Computed values

## Ag2CdGeS2Te2 (space group C2)
HSE results
lattice constant a: 13.51 Å
lattice constant b: 5.977 Å
lattice constant c: 5.963 Å
density: 5.458 g/cm³
mean distance to the nearest neighbour: 2.459 Å
β of the conventional cell: 114.5 °

## CaN₂Cl₂ (space group C2/m, #12), +2.4% equibiaxial strain in (001)
HSE06+D3 results
lattice constant a: 7.277 Å
lattice constant b: 4.200 Å
density: 1.698 g/cm³
mean distance to the nearest neighbour: 2.104 Å
strain normal to the (001) plane: -1.967 %

## TaCa₂RbO₅ (space group Immm, #71)
r²SCAN results
lattice constant a: 3.985 Å
lattice constant b: 6.057 Å
lattice constant c: 10.90 Å
density: 5.384 g/cm³
mean distance to the nearest neighbour: 2.169 Å

## Si₅C (space group P3m1, #156)
r²SCAN results
lattice constant a: 3.597 Å
lattice constant c: 8.977 Å
density: 2.516 g/cm³
mean distance to the nearest neighbour: 2.130 Å

## GaAl3N4 (space group P3m1), -0.75% uniaxial strain along [0001]
r²SCAN results
lattice constant a: 3.130 Å
lattice constant c: 9.998 Å
density: 4.047 g/cm³
mean distance to the nearest neighbour: 1.894 Å
shortest distance from Al to its first shell of neighbours: 1.889 Å
longest distance from Al to its first shell of neighbours: 1.896 Å

## GaNi₂Cu₂Zr (space group Imm2, #44)
r²SCAN results
lattice constant a: 4.751 Å
lattice constant b: 4.905 Å
lattice constant c: 6.793 Å
density: 8.506 g/cm³
mean distance to the nearest neighbour: 2.520 Å
shortest distance from Ga to its first shell of neighbours: 2.781 Å

## AlInP₂ (space group P3m1, #156), -1.5% equibiaxial strain in (0001)
r²SCAN results
lattice constant a: 3.948 Å
lattice constant c: 6.658 Å
density: 3.765 g/cm³
mean distance to the nearest neighbour: 2.402 Å
shortest distance from P to its first shell of neighbours: 2.360 Å
longest distance from P to its first shell of neighbours: 2.552 Å

## CuBa₄NaC₂O₁₀ (space group I4̄2m, #121), pressurized to 12 GPa
r²SCAN results
lattice constant a: 5.612 Å
lattice constant c: 14.79 Å
density: 5.848 g/cm³
mean distance to the nearest neighbour: 1.774 Å

## Zr₃N₄ (space group C2/m, #12)
r²SCAN results
remark: doubtful: two programs disagree under PBEsol
lattice constant a: 10.70 Å

## Zn₂Pt₂Ge (space group P3̄m1, #164)
r²SCAN results
lattice constant a: 4.152 Å
lattice constant c: 5.446 Å
density: 12.12 g/cm³
mean distance to the nearest neighbour: 2.536 Å

## Zn₄AuZr (space group P6/mmm, #191), -0.8% equibiaxial strain in (112̄0)
r²SCAN results
lattice constant a: 4.275 Å
lattice constant c: 5.953 Å
density: 9.625 g/cm³
mean distance to the nearest neighbour: 2.601 Å
shortest distance from Zr to its first shell of neighbours: 2.889 Å
longest distance from Zr to its first shell of neighbours: 2.976 Å

## hexagonal CdSe
r²SCAN results
lattice constant a: 4.343 Å
lattice constant c: 7.084 Å
density: 5.492 g/cm³
mean distance to the nearest neighbour: 2.657 Å
shortest distance from Cd to its first shell of neighbours: 2.657 Å
longest distance from Cd to its first shell of neighbours: 2.662 Å
measured: a = 4.3, c = 7.02 Å (hexagonal, single crystal), density = 5.67 g/cm³ (hexagonal)

## chalcopyrite CuGaS2 (space group I-42d), -0.75% biaxial strain in the (001) plane
HSE results
lattice constant a: 5.325 Å
lattice constant c: 10.62 Å
density: 4.352 g/cm³
mean distance to the nearest neighbour: 2.297 Å
shortest distance from S to its first shell of neighbours: 2.290 Å
longest distance from S to its first shell of neighbours: 2.318 Å
measured: unstrained CuGaS2 (chalcopyrite, I-42d): density = 4.35 g/cm³; unstrained CuGaS2 (I-42d): a = 5.347, c = 10.474 Å (diffraction)

## MnNi3S4 (space group P-43m)
r²SCAN results
lattice constant a: 5.107 Å
density: 4.479 g/cm³
mean distance to the nearest neighbour: 2.159 Å
shortest distance from Mn to its first shell of neighbours: 2.141 Å
longest distance from Mn to its first shell of neighbours: 2.141 Å

## Pt₅IrNb₂ (space group I4/mmm, #139)
r²SCAN results
lattice constant a: 5.567 Å
lattice constant c: 8.017 Å
density: 18.09 g/cm³
mean distance to the nearest neighbour: 2.784 Å
shortest distance from Ir to its first shell of neighbours: 2.784 Å
longest distance from Ir to its first shell of neighbours: 2.809 Å

## Zn₃Au₂CuPd₆ (space group Cmmm, #65), pressurized to 20 GPa
r²SCAN results
lattice constant a: 3.990 Å
lattice constant b: 11.97 Å
lattice constant c: 6.681 Å
density: 13.46 g/cm³
mean distance to the nearest neighbour: 2.543 Å
shortest distance from Pd to its first shell of neighbours: 2.492 Å

## stannite ZnCu₂GeTe₄
r²SCAN results
lattice constant a: 6.027 Å
lattice constant c: 11.98 Å
density: 5.918 g/cm³
mean distance to the nearest neighbour: 2.580 Å
measured: a = 5.977, c = 11.883 Å (stannite, 300 K), density = 6.067 g/cm³ (stannite, 300 K, X-ray)

## Zn₃SeTe₂ (space group Pmm2, #25)
r²SCAN results
lattice constant a: 4.226 Å
lattice constant b: 12.68 Å
lattice constant c: 5.945 Å
density: 5.529 g/cm³
mean distance to the nearest neighbour: 2.543 Å

## rhombohedral LaFeO3 (space group R-3c), +2.4% biaxial strain in the (0001) plane
r²SCAN results
lattice constant a: 5.746 Å
lattice constant c: 13.22 Å
density: 6.396 g/cm³
mean distance to the nearest neighbour: 2.118 Å
shortest distance from Fe to its first shell of neighbours: 2.041 Å
longest distance from Fe to its first shell of neighbours: 2.041 Å
measured: unstrained LaFeO3 (perovskite, Pnma): density = 6.631 g/cm³ (from unit-cell volume)

## Li₂Rb₂TeSe (space group Imma, #74), [001] axis strained uniaxially by +1%
r²SCAN results
lattice constant a: 6.757 Å
lattice constant b: 6.795 Å
lattice constant c: 15.62 Å
density: 3.625 g/cm³
mean distance to the nearest neighbour: 2.997 Å
shortest distance from Te to its first shell of neighbours: 2.897 Å

## Al₂AsSb (space group R3m, #160)
r²SCAN results
lattice constant a: 4.192 Å
lattice constant c: 41.15 Å
density: 3.988 g/cm³
mean distance to the nearest neighbour: 2.529 Å

## AuRb₃KICl₂ (space group Pm, #6)
r²SCAN results
lattice constant a: 8.327 Å
lattice constant b: 4.790 Å
lattice constant c: 8.449 Å
density: 3.608 g/cm³
mean distance to the nearest neighbour: 3.323 Å
β of the conventional cell: 109.5 °

## CuSr₂O₄ (space group I4/mmm, #139)
r²SCAN results
lattice constant a: 3.851 Å
lattice constant c: 12.25 Å
density: 5.535 g/cm³
mean distance to the nearest neighbour: 2.080 Å
measured: a = 3.795, c = 12.507 Å (oxygen content 4-δ)

## Ru₃Ta (space group Pm3̄m, #221)
r²SCAN results
lattice constant a: 3.872 Å
density: 13.85 g/cm³
mean distance to the nearest neighbour: 2.738 Å